DFT (PBEsol) predicts that SiGe2 [Pnnm] (remark: without LO-TO splitting) has a highest-frequency Γ mode without LO–TO splitting of 324 cm^-1. EAM (force field) gives Fe6CoNi3 [Amm2] (remark: doubtful: the cell and its end members may not have kept one structure) an E_mix (ref. Fe3Co2 and Fe3Ni2, both Fmmm) of 13.82 meV/atom. HSE06 hybrid DFT gives NbNi2 [P6/mmm] a DOS within ~0.2 eV of EF of 0.747 states/eV per atom and an average vF of 6.400 10⁵ m/s. DFT (PBEsol) gives TaPdCu [P-6m2] a C13 of 105.5 GPa, a C33 of 428.6 GPa, a C44 of 46.91 GPa, a direction-averaged Drude plasma frequency of 5.994 eV, a bare in-plane plasma frequency ωp,ab of 5.493 eV and a c-axis unscreened plasma energy of 6.887 eV. revTPSS gives Cs2Li2SnO4 [C2/m] a computed band gap of 2.83 eV. r2SCAN meta-GGA gives InAl5As6 [C222] a lattice constant a of 5.745 Å, a lattice constant b of 17.23 Å, a unit-cell parameter c of 5.745 Å, a crystal density of 4.085 g cm⁻³ and a mean NN distance of 2.472 Å. rVV10 gives ordered Mo0.25W0.75S3 [P4] a formation energy of -0.45 eV/atom. PET-MAD-S 1.6 (machine-learned potential) predicts that LaAuSi [Pmmm] has a G_VRH of 39.35 GPa, a VRH-averaged elastic modulus E of 102.0 GPa, a Voigt-Reuss-Hill Poisson ratio ν_VRH of 0.296, a longitudinal wave velocity of the polycrystalline aggregate of 3.959 km/s, an aggregate shear-wave velocity VS of 2.131 km/s and a Debye temperature from elastic constants of 248.2 K. AM05 gives In2Al2PSbAs2 [Pm] a mean atomic volume of 26.3 Å³ per atom. N12-SX gives CaCd2O3 [P-3m1] a computed band gap of 2.29 eV. r2SCAN meta-GGA predicts that GaAl2P3 [Imm2] (+2% uniaxial deformation along [100]) has a frequency of the lowest Γ-point optical mode (negative values denote imaginary frequencies) of 121.2 cm^-1, an average lattice thermal conductivity at 300 K of 44.00 W/(m K) and a directionally averaged lattice thermal conductivity at 300 K without isotope scattering of 45.16 W/(m K). vdW-DF2 predicts that AgTlS [P4/nmm] (remark: without LO-TO splitting) has a highest-frequency Γ mode without LO–TO splitting of 189 cm^-1. r2SCAN meta-GGA gives PbSiAs2 [I-42d] (remark: doubtful: the gap is so narrow that the bands may be crossed or inverted) a computed band gap of 0.12 eV. r2SCAN meta-GGA gives rock-salt strontium oxide (remark: without LO-TO splitting) a highest-frequency Γ mode without LO–TO splitting of 214 cm^-1. Measurements on SrO (Fm-3m) find a highest zone-centre phonon of 227 cm⁻¹ (infrared dielectric response). DFT (PBEsol) gives Mg2HgZnTe3S [Cm] (remark: doubtful) a total (electronic + ionic) dielectric constant of 11.7. PET-OMAD-S+D3(BJ) (machine-learned potential) gives β-vanadium pentoxide (-2.4% equibiaxial strain in (001)) a strain energy Es of 10.77 meV/atom and a ⟨σ∥⟩ (tension positive) of -6.594 GPa. AM05 predicts that Y5RuAl4 [P4/mmm] has a DOS within ~0.2 eV of EF of 0.373 states/eV per atom. GW (G0W0@HSE06) predicts that Sc2GaN3 [C2/c] (in the Sc2InN3 lattice) has a computed band gap of 2.20 eV. HSE06+D3(BJ) predicts that NbS2F2 [P-1] has a bulk elastic modulus of 47 GPa. DFT-LDA predicts that Ta2MnFeRu4 [I4/mmm] has a DOS within ~0.2 eV of EF of 0.983 states/eV per atom, a spin polarisation near the Fermi level of -11.16 % and a largest single-site spin moment (m_max) of 3.164 μ_B. HSE06 hybrid DFT predicts that Ba4Pt2ZnCuSb4 [Imm2] (-3% uniaxial strain along [001]) has a DOS within ~0.4 eV of EF of 0.138 states/eV per atom, a strain energy Es of 7.925 meV/atom and a uniaxial stress (tension positive) of -2.893 GPa. HISS gives ZrRhAl5 [P4/mmm] a computed band gap of 0.00 eV. DFT (PBEsol) predicts that LiCdPTe4 [I-4] (-2.4% uniaxial strain along [110], other dimensions held) (remark: without LO-TO splitting) has a highest-frequency Γ mode without LO–TO splitting of 355 cm^-1. BEEF-vdW predicts that MgCd3Hg2S6 [P3m1] (+1.6% [11-20] uniaxial strain, lateral dimensions fixed) has a strain energy Es of 1.187 meV/atom and a uniaxial stress (tension positive) of 1.104 GPa.